crystal	symmetry	system	method	remark	result	measured
MgSe	I-43m	-	GGA-PBEsol	-	onset energy of strong light absorption (abs. coeff. 10/μm) 3.891 eV; R(589 nm) 13.89 %; real refractive index (589 nm) 2.189; k at 589 nm 0.000; real refractive index (193 nm) 2.152; k at 193 nm 1.802	MgSe (phase not stated): refractive index = 2.42 (at 589 nm)
orthorhombic Al$_{2}$B$_{3}$In$_{3}$P$_{8}$	P222, orthorhombic	under biaxial strain of +2% in the (010) plane, other dimensions fixed	GGA-PBEsol	-	electron band mass 0.31 m_e	-
Co2Pt2Cu3	C2/m	-0.75% biaxial strain in the (001) plane	r²SCAN	-	average DOS within approximately ±0.2 eV of the Fermi level 0.626 states/eV per atom; spin polarisation near the Fermi level -50.41 %; largest local magnetic moment (spin contribution) 1.988 μ_B	-
orthorhombic Bi$_{4}$SSc$_{5}$	Immm, orthorhombic	-	GGA-PBEsol	-	formation energy per atom -0.92 eV atom⁻¹	-
C6H4F8N2O6	P-1	at 2 GPa	HISS	doubtful	electron band mass 5.79 m_e	-
hexagonal ZrAl$_{2}$ (zirconium dialuminide)	P6$_{2}$22, hexagonal	-	PET-OMat-S (machine-learned potential)	without LO-TO splitting	highest-frequency Γ mode without LO–TO splitting 291 1/cm	-
monoclinic ordered GeSe$_{0.5}$Te$_{0.5}$	Cm, monoclinic	under biaxial strain of +1.5% in the (001) plane	GW (G0W0@r2SCAN)	-	theoretical direct band gap 0.930 eV	-
Cr5Mo4Fe	P4/mmm	-	r²SCAN	doubtful	average DOS within approximately ±0.2 eV of the Fermi level 0.658 states/eV per atom; spin polarisation near the Fermi level 30.97 %; largest local magnetic moment (spin contribution) 2.591 μ_B	-
Ca2IrGaO6	C2/m	+1.5% biaxial strain in the (010) plane	MACE-MPA-0 (machine-learned potential)	-	atomic volume 11.9 A^3/atom	-
hexagonal MnS$_{2}$ (manganese disulfide)	P6$_{3}$mc, hexagonal	moments alternating up-down-up-down	MS-PBEl	-	magnetic moment per atom 0.00 μB per atom	-
tetragonal FeTl$_{3}$	P4$_{2}$/mnm, tetragonal	-	AM05	-	magnetic moment per atom 0.58 μB per atom	-
B3 beryllium sulfide	-	under biaxial strain of -1% in the (001) plane	HSE	-	atomic volume 14.1 A^3/atom	-
orthorhombic AlOZr$_{3}$	Cmcm, orthorhombic	-	GGA-PBEsol	without LO-TO splitting	highest-frequency Γ mode without LO–TO splitting 440 1/cm	-
monoclinic HfN$_{4}$VZr$_{2}$	C2, monoclinic	ISPIN = 1	HSE	-	theoretical energy band gap 0.00 eV	-
cubic CrFeSe$_{6}$Sr$_{2}$	Fm$\bar{3}$m, cubic	at 2 gigapascals	MACE-MPA-0 (machine-learned potential)	-	atomic volume 23.0 A^3/atom	-
InZrCu4	F-43m	-	mBEEF	-	average DOS within approximately ±0.2 eV of the Fermi level 0.572 states/eV per atom	-
monoclinic Mg$_{2}$MnO$_{6}$W	P2$_{1}$/c, monoclinic	-	AK13	-	largest local magnetic moment (spin contribution) 4.481 μ_B	-
triclinic C$_{2}$H$_{18}$CdN$_{2}$O$_{12}$S$_{2}$	P$\bar{1}$, triclinic	under biaxial strain of -0.8% in the (001) plane	HSE06+D3	-	cell parameter a 6.812 Å; cell length b 7.162 Å; lattice parameter c 7.378 Å; density 2.252 g cm⁻³; mean NN distance 1.176 Å; distance from oxygen to the closest atom in its first coordination shell 0.977 Å	C2H18CdN2O12S2 (P-1): a = 6.911, b = 7.306, c = 7.363 Å (single crystal, 293 K, single-crystal X-ray diffraction, on the paper's own axes)
Ag2CuAl3	P4/mmm	-	HSE	doubtful: it includes the strain energy of another functional's geometry	formation energy per atom -0.04 eV atom⁻¹	-
monoclinic Ge$_{2}$In$_{4}$La$_{3}$	C2/m, monoclinic	-	GGA-PBEsol	without LO-TO splitting	highest-frequency Γ mode without LO–TO splitting 194 1/cm	-
orthorhombic AlCuZr	Imma, orthorhombic	-	GGA-PBEsol	doubtful: two programs disagree under PBEsol	magnetic moment per atom 0.19 μB per atom	-
tetragonal Fe$_{4}$MnNiPd$_{2}$	P4/mmm, tetragonal	uniaxially strained by -1.2% along [100]	r²SCAN	-	atomic volume 12.9 A^3/atom	-
HfZrTi2Ni4Si4	Cm	+2.4% uniaxial strain along [100], other dimensions held	GGA-PBEsol	-	average DOS within approximately ±0.4 eV of the Fermi level 0.718 states/eV per atom; E$_{strained}$ − E$_{unstrained}$ 4.324 meV atom⁻¹; uniaxial tensile stress (negative in compression) 4.399 GPa	-
triclinic SeS (selenium monosulfide)	P1, triclinic	at 3 gigapascals	HSEsol	-	theoretical direct band gap 2.403 eV	-
orthorhombic CsMgPbRb	Ama2, orthorhombic	at the lattice parameters of CsKMgPb	HSE12s	-	theoretical direct band gap 0.404 eV	-
YMn2C2	I4/mmm	-	PBEsol+DMFT	-	maximum dynamically screened moment of a d shell in the paramagnetic state 0.441 μ_B; max. d-shell μ$_{inst}$ 1.902 μ_B; quasiparticle mass renormalisation 1.466	-
triclinic O$_{4}$RbSe	P$\bar{1}$, triclinic	at the lattice parameters of KSeO$_{4}$	RS-DDH	-	theoretical energy band gap 7.48 eV	-
rhombohedral Cd$_{4}$PbS$_{3}$Se$_{2}$	R3m, rhombohedral	-	r²SCAN	-	hole effective mass (harmonic mean over directions) 0.443 m_e	-
CsNbO3	R3m	-	MACE-MPA-0 (machine-learned potential)	-	atomic volume 16.0 A^3/atom	CsNbO3 (P21/c): volume = 18.67 Å³/atom (diffraction)
HfSi3C4	P-43m	Imm2 order with 50% unlike pairs	r2SCAN+rVV10	-	hole effective mass (harmonic mean over directions) 0.779 m_e; median optical transition energy 5.782 eV; total energy with respect to the Amm2-ordered phase -1.229 meV atom⁻¹	-
Mo3Ga2	P4/mbm	-	GGA-PBEsol	-	atomic volume 14.9 A^3/atom	-
Gd2B3C2	Cmmm	-	GGA-PBEsol	-	magnetic moment per atom 2.02 μB per atom	-